First-principles data

Formula	Space group	System	Method	Remark	V/N [A^3/atom]	measured
α-titanium	-	+1.6% (0001) biaxial strain	MEAM (force field)	-	17.9	unstrained Ti (P63/mmc): volume 17.66 Å³/atom (diffraction)
MgCo3O4	#10	-1.2% [010] uniaxial strain	GGA-PBEsol	-	8.9	-
Mn3Ge	Pm-3n	+2% uniaxial strain along [001]	SevenNet-l3i5 (machine-learned potential)	-	12.1	-
TaSbO5	I4mm	-	LDA	-	18.3	-
Ti2VCN2	C2/m	-	CHGNet 0.3.0 (machine-learned potential)	-	9.5	-
InAl2As3	#156	-	GGA-PBEsol	-	24.6	-
Li2NbTaO6	#146	-	MACE-MPA-0 (machine-learned potential)	-	11.7	-
Co2CS	#31	-1% (010) biaxial strain	SevenNet-l3i5 (machine-learned potential)	doubtful: it relaxed to a cell whose proportions differ from the given one's by over 8%	10.9	-
Ag3CuIn2Sn2	#6	+0.8% (100) biaxial strain	GGA-PBE	-	21.5	-
InGaSSe	P-6m2	-1% uniaxial strain along [1-100]	PBE+D3	-	25.7	-
ZrCuPb2	#129	+2.4% (001) biaxial strain	EAM (force field)	doubtful: it relaxed to a cell whose proportions differ from the given one's by over 8%	25.1	-
Zn5S4Te	I-4m2	-1.5% biaxial strain in the (001) plane	Stillinger-Weber (force field)	-	21.5	-
trigonal Te	P3121	-	PET-MAD-S 1.6+D3(BJ) (machine-learned potential)	-	34.9	volume 33.94 Å³/atom (diffraction)
HgCdSTe	#160	+1.5% (10-10) biaxial strain	PET-OMAD-S (machine-learned potential)	-	29.9	-
NbMo3C2N2	#156	-0.8% [11-20] uniaxial strain	MACE-MPA-0 (machine-learned potential)	-	10.5	-
Li3Sb	Fm-3m	+1.2% biaxial strain in the (111) plane	MACE-MPA-0 (machine-learned potential)	-	18.1	unstrained Li3Sb (Fm-3m): volume 17.75 Å³/atom (diffraction)
InSbSTe2	#160	-	PBE+D3(BJ)	-	27.8	-
La2FeAlO6	#148	-1.2% [1-100] uniaxial strain	PET-OMat-S (machine-learned potential)	-	11.5	-
In8NAs4Sb3	#156	-	GGA-PBEsol	-	28.8	-
GeSi3O8	#12	+0.75% (100) biaxial strain	GGA-PBEsol	-	8.3	-
Mo4S7Se	#6	-	PET-OMAD-S+D3(BJ) (machine-learned potential)	-	16.6	-
2H-silicon carbide	-	-	LDA	-	10.1	volume 10.34 Å³/atom (diffraction)
Fe2Co3Au3	#47	under an applied pressure of 8 GPa	EAM (force field)	-	12.8	-
SnWO5	#107	under an applied pressure of 3 GPa	CHGNet 0.3.0 (machine-learned potential)	-	18.4	-